First-principles data

[LAK] LaPd2As2 (Fmmm): near-Fermi-level density of states (DOS, window half-width ≈ 0.4 eV) = 0.306 states/eV per atom
[GGA-PBE] Fe3Co2, (0001)-oriented film, about 8 Å thick ({111} on the underlying cubic axes): vacuum work function = 4.33 eV
[GGA-PBE] TiPtSi2 (Pmn21), (100) surface, 5.4 Å film: vacuum work function = 4.44 eV
[BLYP] TaRuO4 (Pmmm): calculated bandgap = 0.00 eV
[GGA-PBE] NiCu2Al3 (No. 164), (10-10) facet, 3.6 Å film (remark: doubtful: it includes the strain energy of another functional's geometry): E_surf = 1.47 J/m²
[GGA-PBE] KZn2Ga2 (No. 129), (100) facet, 6.7 Å film: near-Fermi-level density of states (DOS, window half-width ≈ 0.2 eV) = 0.520 states/eV per atom
[GGA-PBE] MgO, (110)-oriented film, about 10 Å thick, with Zn for the outermost Mg: calculated bandgap = 1.25 eV
[GGA-PBEsol] full-Heusler MnRh2Sn, (110) facet, 4.4 Å film: ⟨dNN⟩ = 2.596 Å, vertical distance between the film's topmost and bottommost nuclei = 2.589 Å, shortest nearest-neighbor distance = 2.557 Å
[GGA-PBE] MgGeN2 (No. 156), Ga-on-Ge substitution (GaGe), under -0.5% of biaxial strain in the (0001) plane (on the ordered crystal's own axes), 1 in 9 (remark: doubtful): total spin magnetic moment of the cell = 0.990 μB, maximum atom-resolved spin moment = 0.239 μB
[GGA-PBE] Na2Sr6BiSbO12 (No. 148): enthalpy of formation = -2.22 eV/atom
[r2SCAN meta-GGA] CaPtGa (No. 62), (010) facet, 8.8 Å film: E_surf = 1.06 J/m²
[GGA-PBE] wurtzite InP, (10-10) facet, 10.9 Å film: ⟨dNN⟩ = 2.536 Å, vertical distance between the film's topmost and bottommost nuclei = 9.044 Å, shortest nearest-neighbor distance = 2.472 Å
[HSE06@PBE] 2H-WSSe, two-dimensional crystal, 2 layers: calculated bandgap = 1.50 eV [experiment: WSSe (P3m1): optical gap = 1.84 eV (film, 1 layer, photoluminescence band centre)]
[GGA-PBE] α-ThSi2-type LaSi2: lattice parameter a = 4.334 Å, c-axis length = 13.87 Å [experiment: a = 4.28 Å (ThSi2 type)]
[GGA-PBEsol] maslovite (PtBiTe): near-Fermi-level density of states (DOS, window half-width ≈ 0.4 eV) = 0.457 states/eV per atom
[GGA-PBEsol] Ti5C2N3 (No. 166), neutral O interstitial (O_i), 40-atom cell: near-Fermi-level density of states (DOS, window half-width ≈ 0.4 eV) = 0.321 states/eV per atom
[GGA-PBEsol] LiAgS (No. 139) (remark: doubtful: it includes the strain energy of another functional's geometry): enthalpy of formation = -0.63 eV/atom
[GGA-PBE] CoAsP (No. 4), (100) facet, 5.2 Å film: E_surf = 0.94 J/m²
[GGA-PBE] HfZrB4 (Immm): mean Zr–neighbor distance (12 nearest neighbors) = 2.533 Å
[GGA-PBEsol] Re2C (No. 194), neutral vacancy on the C sublattice (VC), 24-atom cell, C-rich (remark: doubtful: it includes the strain energy of another functional's geometry): E_form = 1.85 eV
[r2SCAN+rVV10] MnRuP2 (No. 26), (010) facet, 18.3 Å film: net magnetic moment μ = 0.43 μB/atom
[revPBE] Zr2TiSnO8 (No. 119) (remark: doubtful: it includes the strain energy of another functional's geometry): enthalpy of formation = -2.57 eV/atom
[DFT-LDA] PdNiSi2 (P21): enthalpy of formation = -0.43 eV/atom
[r2SCAN meta-GGA] ordered In0.5Ga1.5O3 (No. 146): calculated bandgap = 2.44 eV [experiment: In0.5Ga1.5O3 (alloy): band gap = 4.55 eV (PLD film)]
[MACE-MPA-0 (machine-learned potential)] ordered W0.5Mo0.5Al5 (No. 149), Ga-on-Al substitution (GaAl) (site 3 of 5), 1 in 30: ΔE_sub = 0.23 eV
[GGA-PBE] MoSeTe (No. 186): hole effective mass mh* harmonically averaged over directions = 1.072 mₑ
[r2SCAN meta-GGA] Nb2O5 (Pmmn), (010) surface, 6.5 Å film: ionization energy = 6.08 eV [experiment: Nb2O5 (phase not stated): ionisation energy = 7.79 eV]
[GGA-PBEsol] CsCl-type LiPd (No. 221), Ni-on-Pd substitution (NiPd), 1 in 16: lattice parameter a = 2.931 Å, average of the 8 shortest interatomic distances from the doping site = 2.531 Å, change in average atomic volume = -0.866 %
[WC] ordered Cs0.5K0.5TlO (No. 2): calculated minimum vertical band gap = 1.405 eV
[PBE+D3] CuBi (No. 194), (11-20) facet, 4.3 Å film (remark: doubtful): vacuum work function = 4.00 eV
[r2SCAN meta-GGA] BaPt5 (No. 191) (remark: doubtful: the average over energy may be far from the value at the Fermi level itself, and can even change the other way): near-Fermi-level density of states (DOS, window half-width ≈ 0.4 eV) = 0.656 states/eV per atom
[r2SCAN meta-GGA] Sc2O3 (P-3m1), (0001) surface, 16.7 Å film: ⟨dNN⟩ = 2.113 Å, vertical distance between the film's topmost and bottommost nuclei = 15.35 Å, shortest nearest-neighbor distance = 2.035 Å